crystal, space group, case, lab value, method, remark, result
ScYN2, C2/m, -, -, PET-OMAD-S (machine-learned potential), without LO-TO splitting, top zone-centre optical mode 612 cm^-1
In4NAs3, Pmm2, -1% (010) biaxial strain, -, CHGNet 0.3.0 (machine-learned potential), -, "strain energy E_s 0.683 meV/atom; average in-plane normal stress (+ tensile, − compressive) -0.395 GPa"
BeHg3Zn2Se6, Cm, -, -, PET-MAD-S 1.6+D3(BJ) (machine-learned potential), -, mean atomic volume 24.6 Å³ per atom
NbRuSi, F-43m, at the lattice parameters of VRuSi, -, r²SCAN+rVV10, -, density of electronic states g(E) within roughly 0.2 eV on either side of the Fermi level 1.008 states/eV per atom; average band velocity magnitude at E_F 3.749 10⁵ m/s
Mg2SnGeO6, R3, -, -, PBE, -, a 5.180 Å; length of lattice vector c 14.02 Å; ρ 5.137 g/cm³; mean distance to the closest neighbouring atom 1.978 Å
Mn3Co2Ni, Cmmm, -, -, PET-OMat-S (machine-learned potential), -, minimum optical phonon frequency ω_min at the Γ point (imaginary modes negative) 130.4 cm^-1
CsRbMnHgF6, P4/nmm, -, -, PBEsol, -, orientationally averaged effective hole mass (harmonic average) 0.647 m0; largest atomic spin magnetic moment 2.780 μB; E − E(F-43m ordering) -5.023 meV/atom
Co3Ni2Si10, C2/m, -, -, r²SCAN+rVV10, doubtful: it includes the strain energy of another functional's geometry, enthalpy of formation -0.45 eV per atom
ordered Sn0.5625Si0.4375, Cm, -, -, PBEsol, -, mean atomic volume 27.7 Å³ per atom
NaMnAs, P4/nmm, -, "ordered moment = 4.01 μB (powder, for Mn, 14 K, neutron diffraction)", PBEsol, -, largest atomic spin magnetic moment 3.322 μB
BaCaSb4O12, P-31m, -0.8% (0001) biaxial strain, -, MACE-MPA-0+D3(BJ) (machine-learned potential), -, "strain energy E_s 1.696 meV/atom; average in-plane normal stress (+ tensile, − compressive) -2.315 GPa"
ordered In0.5Al0.5Sb, P-4m2, pressurized to 2 GPa, -, PBE+SOC, -, mean atomic volume 31.8 Å³ per atom